DFT results

ZnBeS2 [R3m] by r²SCAN -> computed band gap 3.30 eV
Sr2P2S6 [P2_1/c] by r²SCAN -> computed band gap 3.55 eV
rhombohedral Al4C3 [R-3m] by HSE -> computed band gap 2.13 eV [measured: band gap = 3.0 eV (approximate value)]
In2Sn3S7 [P2_1/m] by r²SCANh -> computed band gap 1.14 eV
K2NdP5O15 [Cc] by r²SCAN (remark: 4f levels left out) -> computed band gap 6.06 eV
AuPS4 [P-1] by HSE -> computed band gap 1.78 eV
Li5Ti2V3O10 [P-1] by r²SCAN+U -> computed band gap 0.76 eV
Na2Al2Te3S [P1] by HSE -> computed band gap 2.91 eV
BaAu2Se2 [I4_1/amd] by HSE -> computed band gap 2.36 eV
TbScTe [P4/nmm] by GGA-PBEsol (remark: 4f levels left out) -> computed band gap 0.00 eV
GaAl3N4 [Pm] by HSE -> computed band gap 4.95 eV [measured: GaAl3N4 (alloy, P63mc): band gap = 5.2 eV (film, doped, 295 K, photoluminescence)]
Mg3AsN [I4/mcm], nonmagnetic calculation by r²SCAN+rVV10 -> computed band gap 2.00 eV
Cs2Zn3F8 [C2/m] by HSE -> computed band gap 6.52 eV
Sr3In2P4 [Pnnm] by HSE -> computed band gap 1.33 eV
Y4Ga2O [P21/m] by HSE -> computed band gap 0.00 eV
Rb2MgGeTe4 [I-42m] by HSE -> computed band gap 1.60 eV
BiInTe [Pnma] by HSE -> computed band gap 1.07 eV
La2PtGe [P2_1/m] by r²SCAN -> computed band gap 0.00 eV
NaCl-type thallium iodide by HSE -> computed band gap 2.59 eV [measured: TlI (Cmcm): band gap = 2.8 eV]
Cd2ZnSe2S [Imm2] by HSE -> computed band gap 1.79 eV
Cu2SiTe3 [Cmc2_1] by HSE -> computed band gap 0.87 eV
ErHPo [P-6m2] by HSE (remark: 4f levels left out) -> computed band gap 1.98 eV
Li2MgTiO4 [I-4m2] by HSE -> computed band gap 3.55 eV
Sc6IrO12 [R-3] by r²SCAN -> computed band gap 0.95 eV